crystal & space group & system & experimental value & theory & remark & ΔHf [eV atom⁻¹] \\
\hline
Al4ZnCdO8 & F-43m & - & - & DFT-LDA & doubtful: it includes the strain energy of another functional's geometry & -2.91 \\
AlB2As3 & Amm2 & - & - & DFT-LDA & doubtful: it includes the strain energy of another functional's geometry & 0.47 \\
YScGaN3 & P3m1 & - & - & GGA-PBE & - & -1.19 \\
GdYTe2 & P-6m2 & - & - & GGA-PBEsol & - & -1.40 \\
LaCr3B4O12 & R32 & - & - & PBE+U & - & -2.85 \\
Bi3TlSc2 & P-6m2 & - & - & GGA-PBEsol & doubtful: it includes the strain energy of another functional's geometry & -0.28 \\
CuNaH2O2 & C2 & - & - & GGA-PBE & - & -0.95 \\
SnGeC14 & P-42m & - & - & GGA-PBE & - & 1.02 \\
In3Al3N2Sb4 & P3m1 & - & - & GGA-PBEsol & - & 0.04 \\
AlN & P-6m2 & starting from the P-6m2 structure & AlN (P63mc): formation enthalpy = -318 kJ/mol (298.15 K) & PET-MAD-S 1.6 (machine-learned potential) & doubtful: it includes the strain energy of another functional's geometry & -1.14 \\
AlGa3In2P6 & Cm & - & - & GGA-PBEsol & - & -0.34 \\
GaAgOS & R3m & - & - & MACE-MPA-0 (machine-learned potential) & - & -0.64 \\
Ti2Si4C5 & R-3m & - & - & rev-vdW-DF2 & doubtful: it includes the strain energy of another functional's geometry & -0.27 \\
Zn2MgO3 & P-3m1 & - & - & GGA-PBEsol & - & -1.86 \\
SrBaOS & P4/mmm & - & - & MS2 & doubtful: it includes the strain energy of another functional's geometry & -2.28 \\
GaInNAs & P3m1 & - & - & PET-MAD-S 1.6 (machine-learned potential) & - & 0.05 \\
H2O & C2221 & - & H2O (ice, P63/mmc): formation enthalpy = -70.4 kcal/mol (273 K, at 0 C, from gaseous H2 and O2) & MACE-MPA-0+D3(BJ) (machine-learned potential) & - & -1.22 \\
AlNi4Ce & Cmmm & - & - & rSCAN & doubtful: it includes the strain energy of another functional's geometry & -0.46 \\
Al8Te3Se3S2 & Pm & - & - & PET-MAD-S 1.6+D3(BJ) (machine-learned potential) & - & -0.70 \\
Al3Ga2Sb4As & R3m & - & - & MACE-MPA-0 (machine-learned potential) & - & -0.19 \\
MoTaTiSi6 & P2 & - & - & SevenNet-l3i5 (machine-learned potential) & - & -0.52 \\
ZrSi7C8 & P3m1 & - & - & DFT-LDA & - & -0.16 \\
Cr2Te3 & R-3 & - & - & r²SCAN & doubtful: it includes the strain energy of another functional's geometry & -0.33 \\
MnCdTe2 & I-42d & - & - & r²SCAN & not the ground state; doubtful: it includes the strain energy of another functional's geometry & -0.56 \\
AlInAsSb & Pmm2 & - & - & PBE+D3 & - & -0.23 \\
LuSc2LaO6 & R3 & - & - & MACE-MPA-0+D3(BJ) (machine-learned potential) & - & -3.78 \\
delta-SnAu & - & - & formation enthalpy = -31 kJ/mol, or -0.16 eV/atom (nickel arsenide structure) & r²SCAN & - & -0.13 \\
IrRu5 & P-6m2 & - & - & SevenNet-0 (machine-learned potential) & - & 0.03 \\
ZrHfSi2O8 & Pm & - & - & r²SCAN & doubtful: it includes the strain energy of another functional's geometry & -3.21 \\
NiPdGe2 & P4mm & - & - & r²SCAN & doubtful: it includes the strain energy of another functional's geometry & -0.21 \\
CdBaC2O6 & R-3m & - & - & GGA-PBEsol & - & -1.85 \\
TiSrO3 & P4/mbm & - & TiSrO3 (Pm-3m): formation enthalpy = -1671 kJ/mol (298 K, Kubaschewski's thermochemical tables) & DFT-LDA & doubtful: it includes the strain energy of another functional's geometry & -3.58 \\